Simulation summary

With GGA-PBEsol, we obtain for rhombohedral ordered MgS₀.₂Te₀.₈ (R3m) a directional harmonic mean hole mass ⟨1/mh*⟩⁻¹ of 0.472 m_0.
Calculations on beta-quartz silica (+1.2% biaxial strain in the (0001) plane) with LDA (remark: doubtful) yield a directional harmonic mean hole mass ⟨1/mh*⟩⁻¹ of 2.961 m_0.
With r²SCAN, we obtain for rhombohedral Sn₂Au₃Ni₃ (R3̄m) a calculated electronic band gap of 0.00 eV.
With r²SCAN, we obtain for NbVN2 (Cm) a calculated electronic band gap of 0.00 eV.
With GGA-PBE, we obtain for hexagonal ordered MnS₀.₅Te₀.₅ (P6̄m2) (+3.6% shear strain between [11-20] and [0001]) an avg. NN distance rNN of 2.588 angstrom, a shortest Te nearest-neighbour distance of 2.813 angstrom and a longest Te–X distance (X = first-shell neighbor) of 2.824 angstrom.
With r²SCAN, we obtain for CaPd2 (Fd-3m) (on the lattice of CaAl2) a D(E) averaged from about 0.2 eV below to about 0.2 eV above EF of 0.503 states/eV per atom.
Calculations on HfSSe (P21/m) (+1.6% uniaxial strain along [001], other dimensions held) with HSE yield a calculated direct band gap of 1.498 eV.
With GGA-PBE, we obtain for monoclinic AlIn₂Sc₂BN₆ (Cm) a volume per atom of 12.4 A^3/atom.
With AM05, we obtain for trigonal ZnHgMgTe₃ (P3m1) (P3m1 order with 33% unlike pairs) a calculated electronic band gap of 0.39 eV.
With GGA-PBE, we obtain for Cd2SSe (P3m1) a heat of formation of -0.64 eV/atom.
With GGA-PBE, we obtain for a sheet of GeBiInTe4 (+1% biaxial strain in its plane) an E_strained − E_unstrained of 1.263 meV atom⁻¹ and an average in-plane stress (tensile positive) of 0.933 N/m.
With PBE+D3(BJ), we obtain for ZrMoS4 (P-6m2) (-0.75% uniaxial strain along [11-20]) a c-axis length of 12.03 angstrom, a mass density of 4.537 g/cm³, an avg. NN distance rNN of 2.479 angstrom, a shortest Zr nearest-neighbour distance of 2.520 angstrom, a longest Zr–X distance (X = first-shell neighbor) of 2.524 angstrom and a mean ε_trans of 0.205 %.
Calculations on L12-ordered AuFe₃ with GGA-PBE yield a D(E) averaged from about 0.2 eV below to about 0.2 eV above EF of 1.089 states/eV per atom, a near-EF spin polarization of -72.00 %, a polycrystalline shear modulus in the Voigt-Reuss-Hill approximation of 43.98 GPa, a Young's modulus (Voigt–Reuss–Hill average) of 119.4 GPa, a C11 of 156.5 GPa and a C12 of 130.3 GPa.
With GGA-PBEsol, we obtain for trigonal ordered Ga₀.₇₅Al₀.₂₅P (P3m1) a heat of formation of -0.44 eV/atom.
With GGA-PBEsol, we obtain for trigonal Pb₂GeSe₃ (P3̄m1) (remark: doubtful) a polycrystalline shear modulus in the Voigt-Reuss-Hill approximation of 35.03 GPa, a Young's modulus (Voigt–Reuss–Hill average) of 87.29 GPa, a C11 of 100.2 GPa, a C12 of 25.42 GPa, a C13 of 43.90 GPa and a C33 of 88.45 GPa.
With GGA-PBE, we obtain for orthorhombic SnHfPb₂O₆ (Pmm2) (on the lattice of Pb2TiSnO6) an avg. NN distance rNN of 2.121 angstrom and an average of the 5 shortest interatomic distances from the Hf site of 2.028 angstrom.
Calculations on CdZnSiO4 (Imma) with GGA-PBEsol yield a heat of formation of -1.75 eV/atom.
Calculations on orthorhombic ordered HgS₀.₅Te₀.₅ (Pmmn) (on the lattice of Pb2STe) with GGA-PBEsol yield a D(E) averaged from about 0.2 eV below to about 0.2 eV above EF of 0.485 states/eV per atom.
Calculations on rhombohedral TiFe₂SrO₆ (R3) with rigid-ion Morse (force field) yield a polycrystalline shear modulus in the Voigt-Reuss-Hill approximation of 75.61 GPa, a Young's modulus (Voigt–Reuss–Hill average) of 197.1 GPa, a C11 of 295.3 GPa, a C12 of 130.4 GPa, a C13 of 99.47 GPa and a C33 of 263.4 GPa.
With MACE-MPA-0 (machine-learned potential), we obtain for hexagonal ordered Si₀.₅Sn₀.₅ (P6₃mc) a volume per atom of 27.3 A^3/atom.
Calculations on tetragonal hafnium disulfide (HfS₂) (P4₂/nmc) with PW91 yield a volume per atom of 20.5 A^3/atom.
Calculations on hexagonal Zn₃Mn (P6̄m2) with GGA-PBEsol (remark: not the ground state) yield a magnetization M of 0.46 μB per atom.
With PBE0@PBE, we obtain for A-type Y2O3 (P-3m1) (+3% biaxial strain in the (11-20) plane, other dimensions held) a calculated direct band gap of 6.628 eV. Experiment gives unstrained Y2O3 (cubic, Ia-3) a band gap of 5.6 eV.
Calculations on trigonal ZnHgCdS₃ (P3m1) with Stillinger-Weber (force field) yield a volume per atom of 23.1 A^3/atom.
With GGA-PBE, we obtain for hexagonal Ni₅Ba₅Sb (P6̄m2) a lattice parameter along the a axis of 5.834 angstrom and a c-axis length of 10.29 angstrom.
With SevenNet-0 (machine-learned potential), we obtain for wurtzite AlAs (P63mc) (-1.5% biaxial strain in the (0001) plane) a volume per atom of 23.1 A^3/atom. In experiments on unstrained AlAs (F-43m), the volume is 22.67 Å³/atom (diffraction).
Calculations on cubic cesium germanium tribromide (Pm3̄m) with rev-vdW-DF2 yield a volume per atom of 34.4 A^3/atom.
With SevenNet-0+D3(BJ) (machine-learned potential), we obtain for half-Heusler TiNiGe (F-43m) a polycrystalline shear modulus in the Voigt-Reuss-Hill approximation of 34.33 GPa, a Young's modulus (Voigt–Reuss–Hill average) of 96.16 GPa, a C11 of 211.7 GPa, a C12 of 136.1 GPa, a C44 of 32.19 GPa and a Poisson's ratio (Voigt–Reuss–Hill average) of 0.401.
With PBE+D3(BJ), we obtain for rhombohedral Zn₂NCl (R3m) (+2% biaxial strain in the (0001) plane) a lattice parameter along the a axis of 3.512 angstrom, a c-axis length of 19.07 angstrom, a mass density of 4.407 g/cm³, an avg. NN distance rNN of 2.063 angstrom, a shortest Cl nearest-neighbour distance of 2.445 angstrom and a longest Cl–X distance (X = first-shell neighbor) of 2.445 angstrom.
Calculations on RuRhCo8 (P3m1) (+2% uniaxial strain along [11-20]) with GGA-PBE yield a lattice parameter along the a axis of 2.569 angstrom, a c-axis length of 20.20 angstrom, a mass density of 9.587 g/cm³, an avg. NN distance rNN of 2.488 angstrom, a shortest Rh nearest-neighbour distance of 2.569 angstrom and a longest Rh–X distance (X = first-shell neighbor) of 2.622 angstrom.
Calculations on Ti5HfCN5 (Cm) (-1% uniaxial strain along [100]) with GGA-PBE yield a volume per atom of 10.0 A^3/atom.
With MACE-MPA-0+D3(BJ) (machine-learned potential), we obtain for La2YCu3O6 (C2/m) a bulk modulus B of 110 GPa.